## MnTe2 [P63/mmc]
rVV10 results
remark: not the ground state
net magnetic moment: 1.01 μB/atom

## ZrRuAuZn [I-4m2, No. 119]
PBEsol results
volume: 16.0 Å³/atom

## pyrite PtN2, +2.4% biaxial strain in the (001) plane, other dimensions held
PBEsol results
energy relative to the unstrained cell: 26.58 meV/atom
mean in-plane stress, positive in tension: 17.88 GPa

## Mg3GaN [Pm-3m, No. 221]
vdW-DF2 results
volume: 16.3 Å³/atom

## AlScZr2 [Pmm2, No. 25]
PBEsol results
lowest optical phonon at the zone centre (negative if imaginary): 124.8 cm⁻¹

## half-Heusler TiIrAs [F-43m]
B1WC results
theoretical band gap: 1.66 eV

## YNi4Cu [F-43m, No. 216]
HSE06 results
bulk modulus: 146 GPa

## LiAgSe [F-43m, No. 216]
r2SCAN results
volume: 19.8 Å³/atom

## Ba2CdF6 [Immm, No. 71]
optB88-vdW results
theoretical smallest direct gap: 4.740 eV

## GaAl2N3 [I4/mmm, No. 139], at 10 GPa
r2SCAN results
lowest optical phonon at the zone centre (negative if imaginary): 215.7 cm⁻¹
mean lattice thermal conductivity at 300 K: 40.64 W/(m K)
lattice thermal conductivity across the c axis at 300 K: 45.92 W/(m K)
mean lattice thermal conductivity at 300 K with a single isotope of each element: 41.07 W/(m K)

## Y2ZrP3 [Fmmm]
HSE06 results
theoretical band gap: 0.00 eV

## Sr2LaTaO6 [R-3, No. 148]
MS1 results
formation energy: -3.20 eV/atom

## cubic Laves phase NbCo2, +3% uniaxial strain along [111], other dimensions held
r2SCAN+SOC results
theoretical band gap: 0.00 eV
measured: unstrained NbCo2 (MgCu2 type, Fd-3m): band gap = 0 eV (a metal, no gap)

## TaAu5 [C2/m, No. 12], +3% biaxial strain in the (001) plane
CHGNet 0.3.0 (machine-learned potential) results
energy relative to the unstrained cell: 4.690 meV/atom
mean in-plane stress, positive in tension: 0.839 GPa

## La2PtPdP2 [P-6m2]
SevenNet-l3i5 (machine-learned potential) results
remark: without LO-TO splitting
highest zone-center phonon frequency: 261 cm-1

## Zn3Cd2In2S8 [F222, No. 22], -1.2% biaxial strain in the (001) plane
PET-OMat-S+D3(BJ) (machine-learned potential) results
volume: 22.6 Å³/atom

## beta-Ga2O3 [C2/m], at 10 GPa
GFN1-xTB (tight binding) results
volume: 10.4 Å³/atom
measured: Ga2O3 (C2/m) at ambient pressure: volume = 10.44 Å³/atom (273 K, diffraction)

## V5Ni [Cmmm], at 1.5 GPa
r2SCAN results
lowest optical phonon at the zone centre (negative if imaginary): 144.8 cm⁻¹

## SrGaAlS4 [P4/nbm, No. 125]
r2SCAN results
density: 3.115 g/cm³
mean distance to the nearest neighbour: 2.390 Å
lattice constant a: 7.485 Å
lattice constant c: 5.947 Å
mean distance from the Sr site to its 8 nearest neighbours: 3.158 Å

## Fr5CuO2S [P4/mmm]
r2SCAN results
remark: without LO-TO splitting
highest zone-center phonon frequency: 616 cm-1

## VB2 [R-3m, No. 166], +1.6% uniaxial strain along [0001]
HSE06 results
volume: 8.2 Å³/atom
measured: unstrained VB2 (P6/mmm): volume = 7.82 Å³/atom (diffraction)

## PbSn4SeTe4 [I4mm, No. 107]
r2SCAN results
volume: 32.3 Å³/atom

## SiO2 [I-42d]
non-SCC DFTB (tight binding) results
energy relative to the C2221 structure: -5.28 meV/atom

## Cs2InGaSe4 [C2, No. 5]
SCAN+rVV10 results
formation energy: -1.08 eV/atom